| Formula | Space group | System | Functional | Remark | Result | experimental value |
|---|---|---|---|---|---|---|
| Cs6TeSO8F2 | F-43m | +1.5% biaxial strain in the (111) plane | HSE06 | - | lattice parameter a 12.29 angstrom; theoretical density 4.024 g cm⁻³; mean nearest-neighbour distance 2.263 angstrom; minimum first-shell distance around S 1.478 angstrom; maximum first-shell bond length around sulfur 1.478 angstrom; ε_zz (z normal to the (111) plane) -1.162 % | - |
| CuZn2GaTe4 (copper zinc gallium telluride) | I-42m, #121 | - | vdW-DF-cx | - | formation energy -0.23 eV atom⁻¹ | - |
| Hf2SC MAX phase | - | - | r2SCAN | - | formation energy -1.55 eV atom⁻¹ | - |
| Zr4VCrN6 (zirconium vanadium chromium nitride) | C2/m, #12 | - | MACE-MPA-0 (machine-learned potential) | - | Voigt–Reuss–Hill shear modulus 119.4 GPa; Hill Young's modulus E_H 306.2 GPa; Poisson's ratio (Voigt–Reuss–Hill average) 0.283; longitudinal wave velocity of the polycrystalline aggregate 7.636 km s⁻¹; S-wave velocity of the polycrystalline material 4.203 km s⁻¹; Debye temperature derived from elastic moduli 621.5 K | - |
| Ge2SeTe | - | atomically thin sheet | vdW-DF-cx | doubtful | ionization potential 4.43 eV | - |
| C6H11NO2 | P-1 | +1.5% uniaxial strain along [010] | r²SCANh | doubtful: a label or description may not fit the structure that was computed | calculated minimum vertical band gap 6.267 eV | - |
| BaCo2Si (barium cobalt silicide) | P63/mmc, #194 | - | r2SCAN | doubtful | orbital part of the moment on the most strongly magnetic element 0.056 μ_B | - |
| W-Zn compound WZn6 | Fm-3m, #225 | - | PBEsol | - | minimum optical phonon frequency ω_min at the Γ point (imaginary modes negative) 79.63 cm⁻¹ | - |
| PtNi8CuSn2 | P3m1 | - | r2SCAN | - | calculated energy gap 0.00 eV | - |
| Li7Mn5O12 (lithium manganese oxide) | P2/m, #10 | -3% biaxial strain parallel to (100), zero out-of-plane strain | PBEsol | - | density of states within about 0.4 eV of the Fermi energy 0.250 states/eV per atom; near-E_F spin polarization -99.22 %; largest atomic spin magnetic moment 2.143 μ_B; mean biaxial stress (tension positive) -11.56 GPa | - |
| RuCo3Ni2 | Amm2 | - | PBEsol | - | minimum optical phonon frequency ω_min at the Γ point (imaginary modes negative) 130.1 cm⁻¹ | - |
| Sn4GaS8 | F-43m | - | HSE06 | - | Poisson's ratio (Voigt–Reuss–Hill average) 0.408; longitudinal wave velocity of the polycrystalline aggregate 3.684 km s⁻¹; S-wave velocity of the polycrystalline material 1.452 km s⁻¹; Debye temperature derived from elastic moduli 170.7 K | - |
| Rh-In-Al compound Rh5InAl4 | P4/mmm, #123 | - | r²SCAN+SOC | - | formation energy -1.03 eV atom⁻¹ | - |
| Sc2Se3 (scandium selenide) | Fddd, #70 | (001) in-plane biaxial strain of -2% | PET-OMAD-S (machine-learned potential) | - | energy difference ΔE with respect to the unstrained lattice 6.102 meV/atom; mean biaxial stress (tension positive) -2.198 GPa | - |
| W2Ru3Ni | Cm | -1.2% biaxial strain in the (100) plane | r2SCAN | - | lattice parameter a 9.039 angstrom; unit cell dimension b 2.689 angstrom; cell length c 7.466 angstrom; theoretical density 14.62 g cm⁻³; mean nearest-neighbour distance 2.623 angstrom; minimum first-shell distance around Ni 2.603 angstrom | - |
| U3O8 (uranium oxide) | Cmmm, #65 | starting from the C222 structure | HSE06 | doubtful | calculated energy gap 1.57 eV | U3O8 (Amm2): band gap 1.89 eV (film, UV-vis spectroscopy) |
| C6Al2Cl10N2Te4 | P-1 | - | PET-MAD-S 1.6+D3(BJ) (machine-learned potential) | - | formation energy -0.56 eV atom⁻¹ | - |
| Ca3YNP2 | Immm, #71 | [001] axis strained uniaxially by +0.75% | PET-OMat-S+D3(BJ) (machine-learned potential) | - | energy difference ΔE with respect to the unstrained lattice 0.494 meV/atom; σ (uniaxial, tension positive) 0.990 GPa | - |
| Pt-Pd-Co compound PtPdCo3 | Imm2, #44 | - | EAM (force field) | - | minimum optical phonon frequency ω_min at the Γ point (imaginary modes negative) 80.94 cm⁻¹ | - |
| Hf2CN4 | P-3m1, #164 | - | r²SCAN0 | - | calculated energy gap 4.49 eV | - |
| Ga2Al2N3As | Cm, #8 | - | PBEsol | - | density of states within about 0.2 eV of the Fermi energy 0.086 states/eV per atom | - |
| Mn-Fe-Co-Pt compound MnFe2Co4Pt2 | P3m1, #156 | (0001) in-plane biaxial strain of +1% | MACE-MPA-0 (machine-learned potential) | - | mean atomic volume 12.9 Å³ per atom | - |
| antiperovskite La3InN | - | (001) in-plane biaxial strain of +4.5% | AM05 | without LO-TO splitting | highest phonon wavenumber at q = 0 (without LO–TO splitting) 351 cm⁻¹ | - |
| CoFe3N4 (cobalt iron nitride) | Amm2, #38 | - | MS1 | doubtful: it includes the strain energy of another functional's geometry | total-energy difference E − E(ordered Pc) 1.841 meV/atom | - |